PET-MAD-S 1.6 (machine-learned potential) run on hexagonal Ru5Rh (space group #189) finished: cell volume per atom = 13.6 Å3/atom
DFT (PBEsol) run on CsSnO6I (space group P312) finished: cell volume per atom = 18.3 Å3/atom
DFT (r2SCAN) run on cubic AlTaO4 (space group #216) finished: cell volume per atom = 23.7 Å3/atom [experimental value: AlTaO4 (C2/m): volume = 11.73 Å³/atom (diffraction)]
GFN1-xTB (tight binding) run on rhombohedral ZrMoS4 (space group #160) (remark: doubtful: it relaxed to a cell whose proportions differ from the given one's by over 8%) finished: cell volume per atom = 19.3 Å3/atom
PET-OMAD-S (machine-learned potential) run on cubic MgScRhSn (space group #216) finished: cell volume per atom = 18.0 Å3/atom
hybrid DFT (HSE06) run on tetragonal YAuOSe (space group #129) finished: cell volume per atom = 18.2 Å3/atom
DFT (LDA) run on orthorhombic NaAlH4 (space group #63) finished: cell volume per atom = 11.9 Å3/atom [experimental value: NaAlH4 (I41/a): volume = 11.92 Å³/atom (diffraction)]
hybrid DFT (HSE06) run on wolframite-type ZnMoO4, (100) plane strained biaxially by -3% finished: cell volume per atom = 10.6 Å3/atom [experimental value: unstrained ZnMoO4 (P-1): volume = 14.27 Å³/atom (diffraction)]
DFT (r2SCAN) run on tetragonal Ba2SrRuO6 (space group #87) (remark: not the ground state) finished: cell volume per atom = 15.5 Å3/atom
DFT (r2SCAN) run on rhombohedral CdZn4Se4Te (space group #160), (11-20) plane strained biaxially by -0.8% finished: cell volume per atom = 24.7 Å3/atom
hybrid DFT (HSE06) run on tetragonal YbRu2Si2 (space group #139) finished: cell volume per atom = 16.7 Å3/atom
hybrid DFT (HSE06) run on rock salt TaC (space group #225), +4.5% [110] uniaxial strain finished: cell volume per atom = 11.3 Å3/atom [experimental value: unstrained TaC (Fm-3m): volume = 11.04 Å³/atom (diffraction)]